| Formula | Symmetry | Case | Functional | Remark | Result | measured |
|---|---|---|---|---|---|---|
| Ni2Cu3Al3 | P-62m | Ga substituting for Al, 1 in 9 | DFT-r2SCAN | - | energy of substitution 0.45 eV | - |
| LaAu2ZnAl2 | C2/m | Cd substituting for Au, 1 in 8 | DFT-r2SCAN | - | lattice constant a 7.646 Å; cell length b 4.412 Å; lattice parameter c 7.239 Å; average of the 7 shortest interatomic distances from the doping site 2.869 Å; per-atom volume change ΔV/V$_0$ 1.037 % | - |
| Ca$_3$GaMg$_2$ | Cmmm | - | DFT-PBEsol | - | lowest Γ-point phonon frequency excluding acoustic modes (imaginary reported as negative) 58.48 cm^-1 | - |
| MgAl2O4 | Cmcm | Ni substituting for Mg, 1 in 6 | DFT-HSE06 | - | lattice constant a 2.776 Å; cell length b 9.171 Å; lattice parameter c 9.381 Å; per-atom volume change ΔV/V$_0$ 0.492 % | - |
| BaAu2VSe4 | I222 | (010) surface, 7.8 Å film | BEEF-vdW | doubtful: it includes the strain energy of another functional's geometry | surface energy σ 0.12 J/m2 | - |
| AsBrMgTe$_2$ | C2/m | - | MACE-MPA-0 (machine-learned potential) | - | bulk elastic modulus 14 GPa | - |
| AlAu$_2$CaGa | I$\bar{4}$m2 | - | DFT-r2SCAN | - | average DOS within approximately ±0.2 eV of the Fermi level 0.443 states/eV per atom | - |
| FeCo6Ni2 | - | (001) film, about 10 Å thick (on the ordered crystal's own axes) | DFT (LDA) | - | magnetization M 1.49 μB per atom | - |
| N$_6$NbTi$_2$Zr$_3$ | P3m1 | vanadium substituting for Nb, 1 in 4 | DFT-r2SCAN | doubtful: the cells may differ in a second way, such as a distortion that only some of them made, so their differences needn't come from the stated change | energy of substitution -0.16 eV | - |
| Cu$_2$InLu$_2$ | P4/mbm | (100) face, 10.9 Å film | DFT-PBEsol | - | surface energy σ 1.53 J/m2 | - |
| SnCoGe | F-43m | (110) surface, 14.5 Å film | HSEsol | doubtful: it includes the strain energy of another functional's geometry | surface energy σ 1.27 J/m2 | - |
| Cd$_2$In$_2$O$_5$ | R3m | neutral In monovacancy ($\mathrm{V_{In}}$) (5-fold site), 36-atom cell, from the pure elements | DFT-PBEsol | - | E$_f$ 7.69 eV | - |
| gadolinium ditelluride (GdTe$_2$) | P4/nmm | (100) face, 4.4 Å film | DFT-PBEsol | - | mean NN distance 3.083 Å; film thickness t from the outermost nuclear positions 3.486 Å; separation of the closest pair of atoms 3.011 Å | - |
| CoFeSn$_4$ | I422 | - | DFT-PBEsol | - | average DOS within approximately ±0.4 eV of the Fermi level 0.763 states/eV per atom; spin polarization around the Fermi energy -29.35 %; largest atomic spin magnetic moment 1.234 Bohr magnetons | - |
| As$_3$Ga$_2$In$_3$P$_2$ | Cm | C substituting for P ($\mathrm{C_{P}}$) (next to 2 Ga and 2 In), 1 in 6 | r2SCAN+rVV10+SOC | doubtful: it includes the strain energy of another functional's geometry | energy of substitution 3.10 eV | - |
| C$_4$TaV$_5$ | C2/m | (100) face, 12.3 Å film | DFT-HSE06 | - | average DOS within approximately ±0.2 eV of the Fermi level 0.483 states/eV per atom | - |
| F$_2$O$_4$Pb$_2$Se | C2/c | - | DFT (LDA) | - | E$_f$ -1.50 eV atom⁻¹ | - |
| Ba$_3$Pt$_3$Sr | R$\bar{3}$ | - | DFT-r2SCAN | - | mean atomic volume 34.0 Å³ per atom | - |
| Pd$_5$Pt | C2/m | neutral Pd monovacancy ($\mathrm{V_{Pd}}$) (site 3 of 3), 36-atom cell | DFT-r2SCAN | - | average DOS within approximately ±0.4 eV of the Fermi level 1.618 states/eV per atom | - |
| MgGeN2 | I-42d | (110) surface, 10.0 Å film | DFT-HSE06 | - | computed band gap E$_g$ 3.15 eV | MgGeN2 (Pna21): band gap = 4.28 eV (film, optical transmittance) |
| MoNbS$_6$Ti | - | sheet | PET-MAD-S 1.6 (machine-learned potential) | doubtful: the cell and its end members may not have kept one structure | enthalpy of mixing from the two-dimensional end members Ti$_2$MoS$_6$ and Nb$_2$MoS$_6$ of the same structure type 0.954 meV/atom | - |
| Al$_5$RhTi | P4/mmm | Ir substituting for Rh ($\mathrm{Ir_{Rh}}$), 1 in 4 | DFT-r2SCAN | - | average DOS within approximately ±0.4 eV of the Fermi level 0.368 states/eV per atom | - |
| Bi$_2$Pd$_4$Sr | P4$_2$/mnm | (001) face, 10.9 Å film | DFT-PBEsol | - | average DOS within approximately ±0.2 eV of the Fermi level 0.657 states/eV per atom | - |
| Zr2AuC | Cmcm | (100) surface, 8.1 Å film | DFT-r2SCAN | - | mean NN distance 2.358 Å; film thickness t from the outermost nuclear positions 6.699 Å; separation of the closest pair of atoms 2.152 Å | - |
| C$_2$CuGaNb$_4$ | P$\bar{6}$m2 | - | DFT-PBEsol | - | lowest Γ-point phonon frequency excluding acoustic modes (imaginary reported as negative) 73.24 cm^-1 | - |
| Co$_2$CuTi | P4/mmm | - | DFT-r2SCAN | doubtful | average DOS within approximately ±0.4 eV of the Fermi level 0.479 states/eV per atom; spin polarization around the Fermi energy -61.55 %; largest atomic spin magnetic moment 0.892 Bohr magnetons | - |
| As$_2$Ga$_5$PSb$_2$ | I$\bar{4}$m2 | neutral P antisite on the As site ($\mathrm{P_{As}}$), 30-atom cell | DFT (LDA) | - | computed electronic gap between occupied and empty levels 0.000 eV | - |
| Al$_2$FeMn | - | (110) film, about 8 Å thick, with Co for the outermost Fe | DFT-r2SCAN | doubtful | electron work function 4.63 eV | - |
| Sr2Pd4InAs3 | C222 | La substituting for Sr, 1 in 6 | DFT-r2SCAN | - | average DOS within approximately ±0.4 eV of the Fermi level 0.511 states/eV per atom | - |
| Al$_4$CuNi | P$\bar{3}$m1 | - | EAM (force field) | doubtful: it relaxed to a cell whose proportions differ from the given one's by over 8% | lowest Γ-point phonon frequency excluding acoustic modes (imaginary reported as negative) 55.93 cm^-1 | - |
| copper aluminum ditelluride (CuAlTe$_2$) | Pm | sheet, 2 layers | HSE06+D3 | doubtful | computed smallest valence-to-conduction band gap at the same k-point 1.688 eV | bulk CuAlTe2 (chalcopyrite, I-42d): band gap = 2.06 eV (300 K) |
| V4W | R-3m | (0001) surface, 13.0 Å film | r2SCAN+SOC | - | electron work function 3.88 eV | - |